Compound; Space group; Case; Method; Remark; Result; lab value
TiNb4C2N3; R-3m; at p = 7.5 GPa; GGA-PBEsol; -; density of states within about 0.2 eV of the Fermi energy 0.382 states/eV per atom; -
Sr2BiNbO6; Pmm2; -; MACE-MPA-0 (machine-learned potential); -; lowest zone-center optical phonon frequency (negative if imaginary) -69.48 cm-1; -
C3Si7; Imm2; -; SevenNet-0 (machine-learned potential); -; lowest zone-center optical phonon frequency (negative if imaginary) 117.7 cm-1; -
bcc molybdenum; -; -; GGA-PBE; -; "stiffness matrix element C44 104.2 GPa; polycrystalline Poisson's ratio ν (Hill average) 0.297; polycrystalline longitudinal elastic wave velocity vl 6.436 km/s; polycrystalline shear wave velocity 3.460 km/s; elastic Debye temperature θD 458.6 K"; C44 109 GPa (bcc, single crystal), Poisson's ratio 0.3 (bcc, 298 K), longitudinal speed of sound 6.45 km/s (ultrasonic), transverse speed of sound 3505 m/s (293 K), Debye temperature 380 K (bcc, mean value)
MnPtAs; F-43m; FM ordering; MS2; -; "density of states within about 0.4 eV of the Fermi energy 0.318 states/eV per atom; spin polarization near the Fermi level 61.91 %; maximum site-projected spin moment 3.838 Bohr magnetons"; -
TiNbGe2; Amm2; +1.5% biaxial strain in the (100) plane, other dimensions held; GGA-PBEsol; -; "mean distance to the closest neighbouring atom 2.724 Å; distance from titanium to the closest atom in its first coordination shell 2.715 Å; longest Ti–neighbour distance in the first coordination sphere 3.106 Å"; -
C11b tungsten silicide; -; biaxially strained by -2.25% in the (100) plane; PET-OMat-S (machine-learned potential); -; "E(ε) − E(0) 20.60 meV per atom; average in-plane stress (σxx + σyy)/2 (tensile > 0) -11.24 GPa"; -
Mg2AsI; P3m1; -; GGA-PBEsol; -; "calculated density 3.943 g/cm^3; mean distance to the closest neighbouring atom 2.694 Å; cell length a 4.117 Å; c lattice constant 7.183 Å; mean first-shell distance ⟨R⟩ for the Mg site 2.805 Å"; -
SmCuGa3; I-4m2; -; MACE-MPA-0 (machine-learned potential); -; ΔHf -0.50 eV/atom; -
Fe3In2; R-3m; biaxially strained by +1% in the (0001) plane; r²SCAN; -; magnetic moment 1.40 μB/atom; -
In2Ga3P4As; Imm2; biaxially strained by +0.8% in the (010) plane; GGA-PBE; -; "longest In–neighbour distance in the first coordination sphere 2.568 Å; strain along the (010) plane normal -0.440 %"; -
HfZr2O6; C2; +1.2% uniaxial strain along [100]; PBE0@PBE; doubtful: the pseudopotential, basis or grid may have caused an error; calculated bandgap energy 6.88 eV; -
TiO2 (titanium(IV) oxide); C2/m; at the lattice parameters of ZrO2; r²SCAN; doubtful: a control may not isolate what it is meant to, or may not be quite as described; electron band mass 8.65 mₑ; unstrained TiO2 (anatase, I41/amd): electron mass 1 m_e (approximate)
FePtPd2; Fm-3m; -; MACE-MPA-0 (machine-learned potential); -; atomic volume 15.2 Å3/atom; -
Sn2Sb2Se5; Cm; uniaxial [100] strain of -2%; GGA-PBE; -; "E(ε) − E(0) 1.849 meV per atom; longitudinal stress in uniaxial tension (+) or compression (−) -0.997 GPa"; -
La2Sc2SnSi; I4mm; +1% biaxial strain in the (001) plane; GGA-PBEsol; -; atomic volume 26.6 Å3/atom; -
GeSi3; C2; -1.5% biaxial strain in the (001) plane; GFN1-xTB (tight binding); without LO-TO splitting; highest optical phonon frequency at Γ 484 cm-1; Si0.75Ge0.25 (diamond-type random alloy, Fd-3m): highest zone-centre phonon 502 cm⁻¹ (film, 300 K, Raman scattering)
Ru4GeSi; P-6m2; -; r²SCAN; -; "density of states within about 0.2 eV of the Fermi energy 0.887 states/eV per atom; spin polarization near the Fermi level -48.70 %; maximum site-projected spin moment 1.070 Bohr magnetons"; -
HfZrGe2O8; Cm; -; MACE-MPA-0 (machine-learned potential); -; lowest zone-center optical phonon frequency (negative if imaginary) 82.34 cm-1; -
GaAlN2; R-3m; at 12 GPa; rSCAN; -; calculated Eg^dir 3.908 eV; -
CaF2 (calcium difluoride); Fm-3m; uniaxial [110] strain of -1.5%; r²SCAN; without LO-TO splitting; highest optical phonon frequency at Γ 335 cm-1; unstrained CaF2 (fluorite, Fm-3m): highest zone-centre phonon 323 cm⁻¹ (single crystal, 300 K, Raman spectroscopy)
AlGaHfMoO8; Cm; biaxially strained by +2.4% in the (010) plane; GLLB-SC; doubtful; harmonic average of the effective mass of holes over crystal directions 7.144 mₑ; -
HgCdTe2; P63mc; -; Stillinger-Weber (force field); without LO-TO splitting; highest optical phonon frequency at Γ 198 cm-1; -
Mg2TiSn3O10; Cm; biaxially strained by +1.5% in the (001) plane; LDA; doubtful; "harmonic average of the effective mass of holes over crystal directions 2.634 mₑ; E(ε) − E(0) 5.274 meV per atom"; -
NaAgCl2; R3m; -; GGA-PBEsol; -; calculated Eg^dir 1.942 eV; -
Ba2FeNbO6 (barium ferroniobate); P4/mmm; spin polarization neglected; LDA; doubtful: it includes the strain energy of another functional's geometry; energy difference E − E(FM start) 352.3 meV per Fe atom; -
HfSi3O8; Cmmm; -; GGA-PBEsol; -; atomic volume 9.0 Å3/atom; -
Cu2ZnSnO4; P4mm; at p = 1.5 GPa; PBE+D3(BJ)+U; -; density of states within about 0.2 eV of the Fermi energy 0.272 states/eV per atom; -
In6PAs2Sb3; Cm; biaxially strained by -1% in the (100) plane; MACE-MPA-0 (machine-learned potential); -; atomic volume 26.5 Å3/atom; -
Cd2STe; P63mc; P3m1 ordering, 50% unlike pairs; r²SCAN; -; "calculated density 5.297 g/cm^3; mean distance to the closest neighbouring atom 2.623 Å"; -
GeZrO4; P21/m; -; PBE0@PBE; -; calculated Eg^dir 6.530 eV; -
InGa3Al2N6; Cm; biaxially strained by -0.5% in the (001) plane; PET-MAD-S 1.6 (machine-learned potential); -; "E(ε) − E(0) 0.674 meV per atom; average in-plane stress (σxx + σyy)/2 (tensile > 0) -1.808 GPa"; -